According to r2SCAN meta-GGA, orthorhombic C26H18N4Ni in No. 36 (at 3 gigapascals) has a m_e* of 2.09 m_e.
According to r2SCAN meta-GGA, Sn3Si3C8 in R3m (at 4.5 GPa) has a near-Fermi-level density of states (DOS, window half-width ≈ 0.4 eV) of 0.037 states/eV per atom.
According to HSE12s+SOC, trigonal ordered MoReS3.5Se0.5 in No. 156 has a theoretical E_gap of 0.00 eV.
At the PET-OMat-S (machine-learned potential) level, orthorhombic BaPdRhGe2 in No. 22 (at 1.5 gigapascals) (remark: doubtful: it relaxed to a cell whose proportions differ from the given one's by over 8%) shows a cell volume per atom of 21.8 Å³ per atom.
At the PET-OMat-S (machine-learned potential) level, tetragonal CaBeZn2S4 in No. 121 shows a single-crystal elastic constant C44 of 32.11 GPa, a Poisson's ratio ν_H in the Hill approximation of 0.352, a polycrystalline longitudinal sound velocity of 5.253 km s⁻¹, a polycrystalline shear wave velocity of 2.507 km s⁻¹ and a θ_D from the mean sound velocity of 306.4 K.
At the PET-OMat-S (machine-learned potential) level, tetragonal Y3Co2Zn in No. 123 shows a single-crystal elastic constant C44 of 28.09 GPa, a Poisson's ratio ν_H in the Hill approximation of 0.320, a polycrystalline longitudinal sound velocity of 4.141 km s⁻¹, a polycrystalline shear wave velocity of 2.131 km s⁻¹ and a θ_D from the mean sound velocity of 261.1 K.
According to OFR2, cubic CaLaLiIn in No. 215 has a near-Fermi-level density of states (DOS, window half-width ≈ 0.4 eV) of 0.833 states/eV per atom.
According to DFT-LDA, Cu3Sn in P63/mmc (remark: doubtful) has a near-Fermi-level density of states (DOS, window half-width ≈ 0.2 eV) of 0.276 states/eV per atom.
At the HSE06 hybrid DFT level, W2MoVTe8 in P3m1 (-0.75% biaxial strain in the (0001) plane) shows a largest on-site spin moment of 1.415 μ_B.
At the SevenNet-0 (machine-learned potential) level, tetragonal Pt5AgSe in No. 123 (remark: without LO-TO splitting) shows a highest Γ-point phonon frequency of 161 cm^-1.
According to r2SCAN-L, cubic TeSe in No. 216 has a theoretical E_gap of 0.00 eV. In experiments on Se0.5Te0.5 (alloy, P3121), the optical gap is 0.75 eV (approximate, nominal composition, optical absorption).
At the r2SCAN+D3(BJ) level, KrF3 in P21/c (remark: doubtful) shows a directionally averaged hole effective mass (harmonic mean) of 6.354 m_e.
At the DFT (PBEsol) level, orthorhombic Zr3Ge4 in No. 63 shows a cell volume per atom of 18.3 Å³ per atom.
At the HSE06 hybrid DFT level, cubic Pb4SO3 in No. 215 (in the Ba4SO3 lattice) shows a theoretical minimum direct band gap of 1.054 eV.
At the HSE06 hybrid DFT level, K2TeCl4I2 in I4/mmm shows a theoretical minimum direct band gap of 2.747 eV.
At the MACE-MPA-0 (machine-learned potential) level, cubic perovskite BaZrO3 shows a cell volume per atom of 15.4 Å³ per atom. When it is measured, the volume is 14.73 Å³/atom (diffraction).
According to PET-OMat-S (machine-learned potential), Ti2FeCo9 in P4/mmm has a single-crystal elastic constant C44 of 120.6 GPa, a Poisson's ratio ν_H in the Hill approximation of 0.284, a polycrystalline longitudinal sound velocity of 5.570 km s⁻¹, a polycrystalline shear wave velocity of 3.057 km s⁻¹ and a θ_D from the mean sound velocity of 451.3 K.
According to mBEEF, rhombohedral LiAuF2 in No. 166 has a m_e* of 1.17 m_e.
At the HSE06 hybrid DFT level, tetragonal Al2CS in No. 115 shows a theoretical minimum direct band gap of 2.264 eV and a directionally averaged hole effective mass (harmonic mean) of 0.468 m_e.
According to v2-sregTM, tetragonal ZrIrGa5 in No. 123 (+2% biaxial strain parallel to (001)) has a theoretical E_gap of 0.00 eV.
At the AM05 level, Sr2LaWO6 in C2/m (remark: doubtful: it includes the strain energy of another functional's geometry) shows a formation enthalpy of -2.92 eV per atom.
According to DFT (PBEsol), orthorhombic Ni3Pd3AgBi in No. 38 (NSP calculation) has a cell volume per atom of 14.3 Å³ per atom.
At the r2SCAN meta-GGA level, monoclinic Ba2Ir2Al7Cd in No. 10 shows a cell volume per atom of 22.4 Å³ per atom.
At the DFT (PBEsol) level, monoclinic ordered La4BiTe2Se0.5S0.5 in No. 12 shows a formation enthalpy of -1.58 eV per atom.
At the HSEsol level, orthorhombic NiIr2Cu3 in No. 47 shows a near-Fermi-level density of states (DOS, window half-width ≈ 0.2 eV) of 0.475 states/eV per atom.
At the r2SCAN meta-GGA level, trigonal Y2Hf3N4 in No. 164 (in the Sc2Hf3N4 lattice) shows a mean distance to the closest neighbouring atom of 2.223 Å and a mean bond length between the Y site and its 6 nearest neighbours of 2.345 Å.
According to rigid-ion Morse (force field), cubic Mg6GeO8 in No. 225 (+0.8% biaxial strain parallel to (001)) has a cell volume per atom of 10.2 Å³ per atom.
According to r2SCAN+D3(BJ), rhombohedral ZrTe2 in No. 166 (remark: doubtful: the average over energy may be far from the value at the Fermi level itself, and can even change the other way) has a near-Fermi-level density of states (DOS, window half-width ≈ 0.2 eV) of 0.214 states/eV per atom.
According to EAM (force field), AuPd3 in Cmmm (at 3 GPa) has a cell volume per atom of 15.0 Å³ per atom.
According to HSE06 hybrid DFT, rhombohedral ordered Ge0.8Sn0.2S0.2Te0.8 in No. 166 (at 0.5 gigapascals) has a theoretical E_gap of 0.17 eV.
According to DFT (PBEsol), monoclinic Ni3Ag2Cu2 in No. 12 (in the Pd3Ag2Cu2 lattice) has a magnetic moment of 0.07 μ_B/atom.
According to HSE06+BSE, monoclinic Si2H2Cl4 in No. 14 has a lowest direct exciton binding energy of 1.945 eV, a photon energy of the first optically allowed exciton resonance of 3.979 eV and a n_BSE(589 nm) of 1.755.